Simulation summary

| Formula | Symmetry | Case | Theory | Remark | Result | observed |
|---|---|---|---|---|---|---|
| 2H-WSe₂ | - | - | optB88-vdW | - | atomic volume 21.5 A^3/atom | volume 20.26 Å³/atom (diffraction) |
| WMoS₄ | - | free-standing 2D crystal, in-plane εxx = εyy = +1.5% | DFT-PBEsol | - | E_strain 6.634 meV per atom; average in-plane stress σ2D (+ tensile, − compressive) 2.534 N/m | - |
| GeSi₂O₆ | C2 | (001) biaxial strain, ε = +0.5% | DFT-HSE06 | - | calculated Eg 6.78 eV | - |
| Li₄Cl₃Br | Cmmm | -1% [100] uniaxial strain | vdW-DF2 | - | atomic volume 18.8 A^3/atom | - |
| FePtPdNi | Pmmm | - | vdW-DF-cx | - | D(E) averaged from about 0.2 eV below to about 0.2 eV above EF 0.864 states/eV per atom; mean Fermi velocity ⟨vF⟩ 3.126 10⁵ m/s; spin polarization near the Fermi level -55.28 %; largest atomic spin magnetic moment 3.107 μB | - |
| Li₂OsFeN₆ | R3̄ | - | DFT-PBE | - | cell parameter a 5.182 Å; length of lattice vector c 12.42 Å; crystal density 5.933 g/cm³; mean nearest-neighbour distance 1.913 Å; minimum distance from Os to its nearest neighbors 1.940 Å; maximum first-shell Os–neighbour separation r_max 1.940 Å | - |
| PbO | Pmn2₁ | - | DFT (LDA) | - | calculated Eg 1.61 eV | PbO (phase not stated): band gap 1.9 eV (298 K) |
| PdAu₆AgIn₂ | P3m1 | under 2 GPa pressure | vdW-DF2 | doubtful | D(E) averaged from about 0.2 eV below to about 0.2 eV above EF 0.329 states/eV per atom | - |
| Mo₁₀Ge₃Si₃ | Fmm2 | -3.6% [100] uniaxial strain | SCAN | - | D(E) averaged from about 0.4 eV below to about 0.4 eV above EF 0.548 states/eV per atom | - |
| Pb₃SiGe₄ | P3m1 | +0.75% [11̄00] uniaxial strain | DFT-PBEsol | - | atomic volume 28.8 A^3/atom | - |
| NbN | P6₃mc | - | RPBE | - | D(E) averaged from about 0.2 eV below to about 0.2 eV above EF 0.287 states/eV per atom; mean Fermi velocity ⟨vF⟩ 3.158 10⁵ m/s | - |
| CoNiB2 | Amm2 | -1.5% biaxial strain in the (001) plane | BLYP | - | D(E) averaged from about 0.2 eV below to about 0.2 eV above EF 0.492 states/eV per atom; mean Fermi velocity ⟨vF⟩ 3.538 10⁵ m/s | - |